Simulation summary

Formula	Symmetry	Case	Theory	Remark	Result	experiment
BaZrO3	I4/mcm	Bi substituting for Zr, 1 in 8	HSE06	doubtful	calculated maximum bandgap in the neighbourhood of the Fermi energy 1.605 eV; total magnetic moment per cell 0.500 Bohr magnetons; largest local spin magnetic moment μ_spin 0.093 Bohr magnetons	undoped BaZrO3 (cubic perovskite, Pm-3m): band gap 5.33 eV
orthorhombic NbSc2LiN4	Fmm2, no. 42	Bi substitutional on Sc (Bi(Sc)), substitution level 1/8	LDA	-	calculated maximum bandgap in the neighbourhood of the Fermi energy 0.993 eV; calculated HOMO-LUMO gap 0.993 eV	-
roquesite (copper indium disulfide)	-	-	HSEsol	-	calculated maximum bandgap in the neighbourhood of the Fermi energy 1.135 eV; calculated HOMO-LUMO gap 1.135 eV	band gap 1.53 eV (chalcopyrite, 300 K)
monoclinic W2S3Se	P21/m, no. 11	-	r2SCAN+D3(BJ)	-	calculated maximum bandgap in the neighbourhood of the Fermi energy 1.067 eV; calculated HOMO-LUMO gap 1.067 eV	-
rhombohedral BaBiO3 (barium bismuth oxide)	R3, no. 146	Sb substitutional on Bi (Sb(Bi)) (site 2 of 2), substitution level 1/8	r²SCAN	-	calculated maximum bandgap in the neighbourhood of the Fermi energy 2.012 eV; calculated HOMO-LUMO gap 2.012 eV	-
orthorhombic Ni3Rb2S4	Fmmm, no. 69	-	evGW0@PBEsol	-	calculated maximum bandgap in the neighbourhood of the Fermi energy 1.878 eV; calculated HOMO-LUMO gap 1.878 eV	-
CsFeMo2O8	P-3m1	-	LDA	not the ground state	calculated maximum bandgap in the neighbourhood of the Fermi energy 0.949 eV; calculated HOMO-LUMO gap 0.949 eV	-
monoclinic distrontium silicate	-	Ba substitutional on Sr (Ba(Sr)) (8-fold site), substitution level 1/8	DD-r2SCANH	-	calculated maximum bandgap in the neighbourhood of the Fermi energy 7.886 eV; calculated HOMO-LUMO gap 7.886 eV	-
monoclinic Cr2GaKO8	C2/m, no. 12	neutral vacancy on the O sublattice (V(O)) (site 1 of 3), calculated in a cell of 36 atoms	HSE06	doubtful	calculated maximum bandgap in the neighbourhood of the Fermi energy 2.021 eV	-
Cd7ZnSe8	Cm	-	r2SCAN+D3(BJ)-ATM	-	calculated maximum bandgap in the neighbourhood of the Fermi energy 1.154 eV; calculated HOMO-LUMO gap 1.154 eV	-
Rb2LaBiSe4	P2/m	Ge substituting for Bi, 1 in 4	r2SCAN+D3(BJ)-ATM	-	calculated maximum bandgap in the neighbourhood of the Fermi energy 1.419 eV; calculated HOMO-LUMO gap 0.181 eV	-
powellite (calcium molybdenum oxide)	-	Lu substitutional on Mo (Lu(Mo)), substitution level 1/8	rev-vdW-DF2	-	calculated maximum bandgap in the neighbourhood of the Fermi energy 2.562 eV; calculated HOMO-LUMO gap 0.355 eV	undoped CaMoO4 (I41/a): band gap 3.87 eV (powder, optical band gap)
monoclinic CaWO4 (calcium wolframate)	C2/c, no. 15	-	mBJ	-	calculated maximum bandgap in the neighbourhood of the Fermi energy 5.062 eV; calculated HOMO-LUMO gap 5.062 eV	-
cubic Ca2Nb2O7 (calcium pyroniobate)	Fd-3m, no. 227	Ru substitutional on Ca (Ru(Ca)), substitution level 1/8	r2SCAN0	-	calculated maximum bandgap in the neighbourhood of the Fermi energy 2.385 eV; calculated HOMO-LUMO gap 2.385 eV; total magnetic moment per cell 4 Bohr magnetons; largest local spin magnetic moment μ_spin 2.699 Bohr magnetons	undoped Ca2Nb2O7 (phase not stated): band gap 4.3 eV (powder)
Sr3CaIrO6	R-3c	F substituting for O, 1 in 24	GGA-PBEsol	-	calculated maximum bandgap in the neighbourhood of the Fermi energy 1.890 eV; calculated HOMO-LUMO gap 0.000 eV	-
chalcopyrite CdSiAs2	I-42d	Cl substituting for As, 1 in 16	r2SCANh	-	calculated maximum bandgap in the neighbourhood of the Fermi energy 1.094 eV; calculated HOMO-LUMO gap 1.094 eV	undoped CdSiAs2 (I-42d): band gap 1.6 eV
cupric molybdate-III	-	-	M06-SX	not the ground state	calculated maximum bandgap in the neighbourhood of the Fermi energy 3.371 eV; calculated HOMO-LUMO gap 3.371 eV; largest local spin magnetic moment μ_spin 0.785 Bohr magnetons	-
trigonal Ba3CaTa2O9 (barium calcium tantalate)	P-3m1, no. 164	Nb substitutional on Ta (Nb(Ta)), substitution level 1/6	HSE06	-	calculated maximum bandgap in the neighbourhood of the Fermi energy 4.757 eV; calculated HOMO-LUMO gap 4.757 eV	-
BeZnTe2	Cm	-	DD-RSH-CAM	-	calculated maximum bandgap in the neighbourhood of the Fermi energy 2.930 eV; calculated HOMO-LUMO gap 2.930 eV	-
MgO2	Pa-3	Te substituting for Mg, 1 in 16	DD-RSH-CAM	doubtful	calculated maximum bandgap in the neighbourhood of the Fermi energy 2.340 eV	MgO2 (Pa-3): optical gap 4.41 eV (nanostructure, UV-Vis absorption)
rhombohedral SnB2TiO6	R-3, no. 148	neutral vacancy on the O sublattice (V(O)), calculated in a cell of 40 atoms	mBEEF	-	calculated maximum bandgap in the neighbourhood of the Fermi energy 1.195 eV; calculated HOMO-LUMO gap 1.195 eV	-
LiSr2SiO4F	P21/m	Sn substituting for Si, 1 in 4	GW (G₀W₀@HSE06)	-	calculated maximum bandgap in the neighbourhood of the Fermi energy 6.123 eV; calculated HOMO-LUMO gap 6.123 eV	-
monoclinic AlGaIn2P4	Pm, no. 6	neutral vacancy on the Ga sublattice (V(Ga)) (site 1 of 2), calculated in a cell of 32 atoms	r²SCAN	-	calculated maximum bandgap in the neighbourhood of the Fermi energy 1.385 eV; calculated HOMO-LUMO gap 0.000 eV	undoped Al0.25Ga0.25In0.5P (alloy, F-43m): band gap 2.25 eV (disordered alloy, at direct-indirect crossover composition)
monoclinic Zn2Pd3O8	C2/m, no. 12	neutral Zn on the Pd site (Zn(Pd)) (site 1 of 2), calculated in a cell of 26 atoms	r2SCAN+rVV10	-	calculated maximum bandgap in the neighbourhood of the Fermi energy 1.052 eV; calculated HOMO-LUMO gap 0.000 eV	-
AgHgPS4	Pc	neutral P-on-Hg antisite, 28-atom cell	HSE06	doubtful	calculated maximum bandgap in the neighbourhood of the Fermi energy 1.119 eV	undoped AgHgPS4 (Pc): band gap 2.63 eV (optical band gap)
rhombohedral TaLi7O6	R3, no. 146	Ir substitutional on Ta (Ir(Ta)), substitution level 1/4	HSE06	-	calculated maximum bandgap in the neighbourhood of the Fermi energy 2.726 eV; calculated HOMO-LUMO gap 1.619 eV; total magnetic moment per cell 2 Bohr magnetons; largest local spin magnetic moment μ_spin 1.276 Bohr magnetons	-
W4STe7	P1	Mo substituting for W (site 1 of 4), 1 in 8	LDA	-	calculated maximum bandgap in the neighbourhood of the Fermi energy 0.586 eV; calculated HOMO-LUMO gap 0.586 eV	-
monoclinic Sn3In2S7	P21/m, no. 11	-	DD-RSH-CAM	-	calculated maximum bandgap in the neighbourhood of the Fermi energy 1.171 eV; calculated HOMO-LUMO gap 1.171 eV	-
cubic BiAgCaSr	F-43m, no. 216	-	HSE06	doubtful	calculated maximum bandgap in the neighbourhood of the Fermi energy 0.646 eV; calculated HOMO-LUMO gap 0.646 eV	-
rhombohedral Ni2LiIO6	R3, no. 146	neutral vacancy on the O sublattice (V(O)) (4-fold site), calculated in a cell of 40 atoms	r²SCAN	-	calculated maximum bandgap in the neighbourhood of the Fermi energy 0.517 eV; calculated HOMO-LUMO gap 0.402 eV	-
orthorhombic SiSSe	Cmmm, no. 65	As substitutional on Se (As(Se)), substitution level 1/16	HSE12s	doubtful	calculated maximum bandgap in the neighbourhood of the Fermi energy 1.839 eV	-
tetragonal ZnHgO2	I-42d, no. 122	Ag substitutional on Hg (Ag(Hg)), substitution level 1/8	HSE06	-	calculated maximum bandgap in the neighbourhood of the Fermi energy 0.470 eV; calculated HOMO-LUMO gap 0.470 eV; total magnetic moment per cell 1 Bohr magnetons; largest local spin magnetic moment μ_spin 0.383 Bohr magnetons	-